Ti5O9 in P4/m, #83 by r2SCAN+U => mean atomic volume 12.1 Å³/atom; vs measured: Ti5O9 (P-1): volume 10.61 Å³/atom (diffraction)
K3NaFeCl6 in R-3c, #167 by r2SCAN+U+rVV10 => mean atomic volume 25.4 Å³/atom; vs measured: volume 26.28 Å³/atom (diffraction)
stannite-type Cu2MgSnS4 by r2SCAN meta-GGA => mean atomic volume 20.6 Å³/atom
V3Mo2O6 in C2/m, #12 by r2SCAN+U => mean atomic volume 11.1 Å³/atom
YMg2NiAl2 in Cmcm, #63 by DFT (PBE) => mean atomic volume 19.4 Å³/atom
La(OH)3·H2O in P21, #4 by r2SCAN+D4 => mean atomic volume 8.9 Å³/atom
TiWP2 in Imm2, #44 by DFT (PBE) => mean atomic volume 14.8 Å³/atom
AgAu(CN)4 in P2/c, #13 by r2SCAN meta-GGA => mean atomic volume 19.6 Å³/atom
KBaTaSe4 in P21/m, #11 by DFT (PBE) => mean atomic volume 35.0 Å³/atom
Na2Nb3B10 in P6/mmm, #191 by DFT (PBE) => mean atomic volume 10.2 Å³/atom
Cr2TiO6 in C2/c, #15 by DFT (PBE) => mean atomic volume 11.0 Å³/atom
CaCd2Fe(SO4)4 in Pm, #6 by r2SCAN meta-GGA => mean atomic volume 12.2 Å³/atom
cubic double perovskite Cs2InSbBr6 by r2SCAN meta-GGA => mean atomic volume 39.7 Å³/atom
BaAlBO4 in F-43m, #216 by HSE06 hybrid DFT => mean atomic volume 14.1 Å³/atom
CuMo6S8 in R-3 by r2SCAN meta-GGA => mean atomic volume 18.0 Å³/atom
MgNiO2 in P4/mmm, #123 by r2SCAN meta-GGA => mean atomic volume 9.1 Å³/atom
Ni3I2O12 in P-3 by r2SCAN meta-GGA => mean atomic volume 11.6 Å³/atom
EuAu5 in P6/mmm by r2SCAN meta-GGA => mean atomic volume 21.0 Å³/atom; vs measured: volume 20.53 Å³/atom (diffraction)
ferberite (FeWO4) in P2/c by r2SCAN+U => mean atomic volume 11.3 Å³/atom; vs measured: volume 11.66 Å³/atom (diffraction)
Na5Bi2 in R-3m by r2SCAN meta-GGA => mean atomic volume 28.5 Å³/atom
ScNiBe in Cmcm, #63 by r2SCAN meta-GGA => mean atomic volume 12.9 Å³/atom
Hg2AsCl2 in C2/m, #12 by r2SCAN+rVV10 => mean atomic volume 25.4 Å³/atom; vs measured: volume 25.18 Å³/atom (diffraction)
LaAuO2(SeO4) in P2/c, #13 by r2SCAN+rVV10 => mean atomic volume 16.1 Å³/atom
CaMn2O8 in P-3m1, #164 by r2SCAN+U => mean atomic volume 14.9 Å³/atom